| Compound | Space group | System | lab value | Theory | Remark | Result |
|---|---|---|---|---|---|---|
| Sr₂CuO₂Br₂ | I4/mmm, tetragonal | - | a = 3.991, c = 17.136 Å (diffraction) | hybrid DFT (HSE06) | - | unit cell dimension a 3.974 Å; cell length c 18.918 Å |
| theta-Fe₄Al₁₃ | C2/m, monoclinic | - | - | vdW-DF-cx | - | spin magnetic moment μS on the iron atom 0.00 μB |
| CeCu₂Si₂ | I4/mmm, tetragonal | - | - | RPBE | - | formation energy -0.6 eV/atom |
| CeVO₄ | I4₁/amd, tetragonal | - | - | DFT (LDA) | - | formation energy -3.2 eV/atom |
| tetragonal TlSe | I4/mcm, tetragonal | - | formation enthalpy = -61 kJ/mol (α, 298.15 K, electrochemical cell) | DFT (PBEsol) | - | formation energy -0.2 eV/atom |
| spinel CdCr2O4 | Fd-3m | - | - | optB88-vdW | in its own antiferromagnetic order | net magnetic moment μ 0.0 μB per atom |
| PbO | P4/nmm | - | formation enthalpy = -217.3 kJ/mol, or -1.126 eV/atom (litharge, 298 K) | r2SCAN+rVV10, corrected for spin-orbit coupling | - | formation energy -1.2 eV/atom |
| MgB4 | Pnma | - | - | r2SCANh | - | theoretical band gap Eg 0.8 eV |
| bertrandite Be₄Si₂O₇(OH)₂ | - | - | a = 8.713, b = 15.268, c = 4.568 Å (diffraction, on the paper's own axes) | vdW-DF2 | - | unit cell dimension a 8.841 Å; b-axis length 15.506 Å; cell length c 4.652 Å |
| distorted-rutile NbO₂ | I4₁/a, tetragonal | - | volume = 11.68 Å³/atom (diffraction) | PBE0 | - | volume per atom 12 A^3/atom |
| L21 Ni₂NbAl | - | - | - | revTPSS | - | volume per atom 13 A^3/atom |
| B1 CaTe | - | - | optical gap = 4.1 eV | optB88-vdW | - | theoretical band gap Eg 1.6 eV |
| NaSi₃BO₈ | P1̄, triclinic | - | volume = 11.30 Å³/atom (diffraction) | r2SCANh | - | volume per atom 11 A^3/atom |
| rhombohedral S | R-3 | - | S (Fddd): Debye temperature = 165 K (for 0 to 10 K) | r2SCAN+rVV10 | - | sound velocity, longitudinal 3.38 km/s; transverse acoustic velocity 2.02 km/s; Debye characteristic temperature 226 K |
| gupeiite (Fe₃Si) | - | - | shear modulus = 88 GPa (experimental value quoted from Rausch and Kayser), Young's modulus = 203.07 GPa, C11 = 232 GPa (single crystal, 293 K, ultrasonic), C12 = 156.27 GPa (DO3) | DFT (LDA) | - | G_iso 117 GPa; Young's modulus of a randomly oriented polycrystal 307 GPa; Poisson coefficient ν in the isotropic approximation 0.311; second-order elastic constant C11 356 GPa; second-order elastic constant C12 228 GPa; second-order elastic constant C13 228 GPa |
| KAg₂SbS₃ | P1̄, triclinic | r2SCAN-optimized structure | - | LC-ωPBE | - | theoretical band gap Eg 7.2 eV |
| Ti₅Ge₃ | P6₃/mcm, hexagonal | - | a = 7.552, c = 5.234 Å (Mn5Si3 type (D8_8), X-ray diffraction) | MS2 | - | unit cell dimension a 7.513 Å; cell length c 5.167 Å |
| TiNiSb | F4̄3m, cubic | - | volume = 16.92 Å³/atom (diffraction) | BLYP | - | volume per atom 18 A^3/atom |
| CsCl-type TlBr | Pm-3m | - | zone-centre TO phonon = 43 cm⁻¹ (infrared reflectivity oscillator fit) | PET-OMat, harmonic, on a structure that the potential relaxed and DFT didn't | too near zero to be told from an imaginary frequency | TO phonon frequency at Γ 14.8 cm^-1 |
| huntite-type GdFe₃(BO₃)₄ | - | - | volume = 9.87 Å³/atom (297 K, diffraction) | PBE+U | - | volume per atom 10 A^3/atom |
| TiFe | Pm-3m | - | a = 2.976 Å (bcc) | DFT (PBEsol) | - | unit cell dimension a 2.916 Å |
| Mo₅Ge₃ | P6₃/mcm, hexagonal | - | - | DFT (r2SCAN) | - | spin magnetic moment μS on the molybdenum atom 0.17 μB |
| Ir | - | - | bulk modulus = 355 GPa (fcc, 300 K) | RPBE | - | bulk modulus B 333 GPa |
| enargite-type Cu₃PS₄ | - | - | a = 7.282, b = 6.339, c = 6.075 Å (diffraction, on the paper's own axes) | DFT (PBEsol) | - | unit cell dimension a 7.157 Å; b-axis length 6.241 Å; cell length c 5.991 Å |
| PbCu2O2 | C2/c | - | band gap = 1.7 eV (powder, optical measurement) | B3LYP | - | theoretical min. direct gap 2.52 eV |
| gamma-CuBr | F4̄3m, cubic | - | zone-centre TO phonon = 135 cm⁻¹ (zincblende, 40 K) | RPBE | - | TO phonon frequency at Γ 95.1 cm^-1 |
| Pd₂MnSn | Fm3̄m, cubic | - | - | r2SCAN+D3 | - | formation energy -0.5 eV/atom |
| CoCO₃ | R3̄c, rhombohedral | - | - | DFT (r2SCAN) | in its own antiferromagnetic order | net magnetic moment μ 0.0 μB per atom |
| chalcopyrite CuGaS₂ | - | - | - | revPBE | - | G_iso 35.0 GPa; Young's modulus of a randomly oriented polycrystal 89.7 GPa; Poisson coefficient ν in the isotropic approximation 0.283; second-order elastic constant C11 97.4 GPa; second-order elastic constant C12 53.5 GPa; second-order elastic constant C13 54.5 GPa |
| trigonal Li₂ZrF₆ | - | - | - | DFT (LDA) | the highest of several in any direction | LO(Γ) frequency 650 cm^-1 |
| spinel Ge₃N₄ | - | - | - | revPBE | - | volume per atom 10 A^3/atom |
| α-MgH2 | P42/mnm | - | a = 4.503, c = 3.012 Å (α, rutile type) | DFT (PBEsol) | - | unit cell dimension a 4.478 Å; cell length c 3.009 Å |